First-principles data

formula	symmetry	system	method	remark	ion-clamped dielectric constant	experimental value
ZnTe (zinc telluride)	F-43m, cubic	-	HSE06+D3	-	7.32	electronic permittivity 7.3 (zincblende)
Ba2GdNbO6	I4/m	-	BLYP	-	4.83	-
double perovskite Sr2YbNbO6	-	-	HSE06+D3	-	4.07	-
bixbyite indium sesquioxide	Ia-3, cubic	-	revPBE+D3	-	4.85	electronic permittivity 4.5
parascandolaite (potassium magnesium trifluoride)	-	-	RPBE	-	2.02	electronic permittivity 1.85 (single crystal, infrared reflectivity at room temperature)
chalcopyrite ZnSiP2	I-42d	-	r2SCANh	-	8.93	electronic permittivity 9.26 (in the basal plane, 300 K, infrared reflectivity)
calcite calcium carbonate	R-3c, rhombohedral	-	r2SCAN+D3	-	2.64	electronic permittivity 2.63 (in the basal plane, infrared reflectance)
antifluorite Mg2Sn	Fm-3m	-	HSEsol	-	15.4	electronic permittivity 16.4 (near-infrared refractive index)
orthorhombic bismuth trisulfide	-	-	revPBE+D3	-	15.4	electronic permittivity 10.9 (orthorhombic)
cubic BaF2	Fm-3m	on the r2SCAN structure	PBEsol	on the structure from r²SCAN	2.39	electronic permittivity 2.09
Ca2ZnSi2O7	P-421m	-	revPBE+D3	-	3.04	-
HgIn2Te4	I-42m	-	PBE+D3	-	12.5	electronic permittivity 8.57 (defect stannite, single crystal, in the basal plane, 300 K, infrared reflectivity)
cubic strontium fluoride	Fm-3m, cubic	-	r2SCAN	-	2.16	electronic permittivity 2.08 (fluorite)
YGG (yttrium gallium garnet)	-	-	r2SCAN+D3	-	3.83	electronic permittivity 3.72 (garnet)
rock-salt CaS	Fm-3m	-	r2SCAN+D3	-	4.62	-
Sr(N3)2 (strontium azide)	Fddd, orthorhombic	-	r2SCAN+D3	-	2.87	-
hexagonal perovskite Ba5Nb4O15	-	-	LDA	-	5.18	-
BeTe (beryllium telluride)	F-43m, cubic	r²SCAN-relaxed geometry	r2SCAN with independent particles and G0W0's gap	-	6.21	electronic permittivity 7 (zinc blende, 298 K, infrared reflection)
orthorhombic perovskite terbium orthoferrite	-	-	HSE06+D3	-	5.01	electronic permittivity 4.81 (orthorhombic perovskite, single crystal, along c, 300 K, infrared reflectivity fit)
1:2 ordered perovskite barium magnesium niobate	-	-	r2SCAN	-	4.46	-
Sr(NO3)2 (strontium nitrate)	Pa-3, cubic	r²SCAN-relaxed geometry	r2SCAN with independent particles and HSE06's gap	-	2.69	electronic permittivity 2.46
NaCl-type barium selenide	-	-	RPBE	-	5.01	electronic permittivity 4.97 (rock-salt)
cubic BZO	Pm-3m, cubic	-	LDA	-	4.91	electronic permittivity 4
cristobalite-type boron phosphate	I-4, tetragonal	at the r2SCAN+D4 geometry	r2SCAN	-	2.55	electronic permittivity 2.7 (tetragonal I-4, single crystal, in the basal plane, 300 K, FTIR reflectivity)